First-principles data

With r2SCAN, we obtain for BiYLu2O6 (R3, rhombohedral) a minimum optical phonon frequency ω_min at the Γ point (imaginary modes negative) of 102.0 1/cm, a ⟨ε∞⟩ of 4.591, a polarization-averaged long-wavelength refractive index of 2.143 and a birefringence Δn (ne − no) of -0.054. Calculations on HfSc2SrO6 (R3, rhombohedral) with MACE-MPA-0 (machine-learned potential) (remark: without LO-TO splitting) yield a highest optical phonon frequency at Γ of 630 1/cm. With PBEsol, we obtain for Al2In3N4As (R3m, rhombohedral) a unit-cell edge length a of 3.508 Å, a c-axis length of 43.78 Å, a crystal density of 5.651 g/cm^3, an average distance from each atom to its closest neighbor of 2.048 Å, a shortest In–neighbor distance in the first coordination shell of 2.136 Å and a longest In–neighbour distance in the first coordination sphere of 2.190 Å. In experiments on CuSrSb (P63/mmc), the shear modulus is 35 GPa (polycrystal, 99% dense, 295 K, sing-around ultrasonics) and the Young's modulus is 85 GPa (polycrystal, 99% dense, 295 K, sing-around ultrasonics). Calculations on CuSrSb (P-6m2, hexagonal) with MACE-MPA-0 (machine-learned potential) yield a modulus of rigidity (Hill average) of 29.74 GPa, a Young's modulus E in the Hill approximation of 71.97 GPa, an elastic stiffness constant C11 of 106.3 GPa, an elastic stiffness constant C12 of 35.96 GPa, an elastic stiffness constant C13 of 13.92 GPa and an elastic stiffness constant C33 of 57.11 GPa. With r2SCAN, we obtain for CoPtNi2 (P4/mmm, tetragonal) a V/N of 12.0 Å^3/atom. With OFR2, we obtain for Ni2CoGa (F-43m) a net magnetic moment μ of 0.50 μ_B/atom. With PBEsol, we obtain for Sn3Pb3S2Se4 (C2) (+1% biaxial strain in the (010) plane, other dimensions held) an E(ε) − E(0) of 2.115 meV per atom and a mean in-plane stress σ∥ (positive = tensile) of 1.251 GPa. With PBEsol, we obtain for ordered CdI1.5Cl1.5 (C2, monoclinic) a heat of formation of -0.76 eV per atom.